Computed values

rVV10 gives trigonal silver phosphate (space group P-3m1, No. 164) a V/N of 14.3 Å3/atom. Experiment gives Ag3PO4 (P-43n) a volume of 13.68 Å³/atom (diffraction). HSE06 hybrid DFT predicts that Ag2CuBiO4 (space group P1) (remark: doubtful: it includes the strain energy of another functional's geometry) has a formation enthalpy of -0.22 eV per atom. WC gives orthorhombic cuprous oxide (space group Cmcm, No. 63) a calculated minimum direct band gap of 0.998 eV. In experiments on Cu2O (Pn-3m), the band gap is 2.1 eV (298 K). DD-r2SCANH gives tetragonal AgTlI2 (space group I4/mcm, No. 140) (external pressure of 2 GPa) a calculated minimum direct band gap of 2.404 eV. AM05 gives cubic Mn4Co4BiSb3 (space group P-43m, No. 215) a magnetic moment of 1.00 μB per atom. HISS gives tetragonal bismuth oxytelluride (space group I4/mmm, No. 139) a V/N of 19.9 Å3/atom. HSE06 hybrid DFT predicts that monoclinic AlNO4 (space group P2_1, No. 4) (remark: without LO-TO splitting) has a highest Γ-point phonon frequency of 1183 cm^-1. WC predicts that HfCoCuAl (space group Pmm2) has a near-Fermi-level density of states (DOS, window half-width ≈ 0.2 eV) of 0.686 states/eV per atom and a mean carrier speed at the Fermi energy of 3.557 10⁵ m/s. r2SCAN meta-GGA predicts that tetragonal lithium orthotantalate (space group I-42m, No. 121) (with the lattice vectors of Li3VO4) has a calculated minimum direct band gap of 6.568 eV. In the lab, unstrained Li3TaO4 (alloy, Fm-3m) shows a smallest direct gap of 4.95 eV (diffuse reflectance). HSE06 hybrid DFT predicts that tetragonal Ca2HgP2 (space group I4/mmm, No. 139) (with the lattice vectors of Sr2HgP2) has a calculated band gap of 1.14 eV. PET-OMAD-S (machine-learned potential) predicts that zincblende aluminum phosphide (space group F-43m, No. 216) (biaxial ε∥ = -1.5%, (111) plane) has a strain energy Es of 5.179 meV per atom and an average in-plane stress (tensile positive) of -2.745 GPa. HSE06 hybrid DFT gives rhombohedral ordered In0.6Al0.4P (space group R3m, No. 160) a lowest zone-center optical phonon frequency (negative if imaginary) of 44.75 cm^-1. DFT (PBEsol) gives monoclinic K2Y2Se3S (space group Cm, No. 8) (remark: doubtful: it relaxed to a cell whose proportions differ from the given one's by over 8%) a V/N of 27.8 Å3/atom. DFT (PBEsol) predicts that hexagonal lanthanum oxide has a lowest zone-center optical phonon frequency (negative if imaginary) of 104.0 cm^-1, a direction-averaged lattice contribution to the thermal conductivity at room temperature of 4.117 W/(m K), a κ_lat ⊥ c at room temperature of 4.160 W/(m K), a lattice contribution to the c-axis thermal conductivity at room temperature of 4.031 W/(m K) and an average lattice thermal conductivity of the isotopically pure crystal at room temperature of 4.118 W/(m K). PET-MAD-S 1.6 (machine-learned potential) gives Zr3VIn2C2 (space group P3m1) a V/N of 17.1 Å3/atom. r2SCAN meta-GGA predicts that trigonal PdAu2AgIn (space group P3m1, No. 156) has a lowest zone-center optical phonon frequency (negative if imaginary) of 63.26 cm^-1. DFT (PBEsol) predicts that orthorhombic ordered PtSe0.5S0.5 (space group Fmmm, No. 69) (-0.75% [100] uniaxial strain) has a lowest zone-center optical phonon frequency (negative if imaginary) of 66.12 cm^-1. DFT (PBEsol) predicts that Na2HgSnSeS3 (space group P1) has a formation enthalpy of -0.66 eV per atom. DFT (PBEsol) gives tetragonal BaMg4Sn2Si (space group P4/mmm, No. 123) a lowest zone-center optical phonon frequency (negative if imaginary) of 53.32 cm^-1. r2SCAN+D3(BJ) predicts that triclinic CsRbHOCl (space group P1, No. 1) ((001) in-plane biaxial strain of +1.5%, no out-of-plane cell relaxation) has a calculated minimum direct band gap of 3.828 eV. r2SCAN meta-GGA gives trigonal Ca2PbSe3 (space group P-3m1, No. 164) a hole eff. mass (directional harmonic avg.) of 0.366 mₑ. HISS gives hexagonal RuGe (space group P6/mmm, No. 191) a near-Fermi-level density of states (DOS, window half-width ≈ 0.2 eV) of 0.698 states/eV per atom. DFT-LDA predicts that alpha-carbon monoxide (external pressure of 1.5 GPa) has a V/N of 14.9 Å3/atom. RPA@r2SCAN predicts that tetragonal MgAl2GeN4 (space group I-42m, No. 121) has a formation enthalpy of -1.13 eV per atom. HSE06 hybrid DFT predicts that trigonal zinc sulfide (space group P3m1, No. 156) (biaxial ε∥ = +2.4%, (0001) plane) has a calculated minimum direct band gap of 3.166 eV. When unstrained ZnS (β, F-43m) is measured, the band gap is 3.6 eV (0 K). r2SCAN meta-GGA predicts that rhombohedral V3GaO6 (space group R3, No. 146) (with the lattice vectors of ScV3O6) has a magnetic moment of 0.60 μB per atom. r2SCAN meta-GGA predicts that tetragonal V2WRh (space group P4/mmm, No. 123) (remark: doubtful) has an intrinsic resistivity at 300 K of 83.5 micro-ohm cm. r2SCAN+D4 gives monoclinic Cs5F4Cl (space group C2/m, No. 12) a formation enthalpy of -2.74 eV per atom. DFT (PBEsol) gives cubic IrPt3Sn8 (space group Pm-3m, No. 221) a V/N of 22.0 Å3/atom. PET-OMat-S (machine-learned potential) predicts that HfTi2SnC4 (space group P3m1) has a Hill-averaged shear modulus GH of 51.59 GPa, a Hill Young's modulus EH of 138.4 GPa, an elastic constant C11 of 237.5 GPa, an elastic constant C12 of 141.1 GPa, an elastic constant C13 of 102.2 GPa and an elastic constant C33 of 174.8 GPa. PBEsol+DMFT gives orthorhombic NbCo5 (space group Cmmm, No. 65) a maximum dynamically screened moment of a d shell in the paramagnetic state of 0.590 μB, a maximum instantaneous local moment of a d shell of 1.738 μB and a m*/m_band of 1.864. DFT (PBEsol) predicts that orthorhombic SrPbO2 (space group Pmmn, No. 59) has a V/N of 20.9 Å3/atom.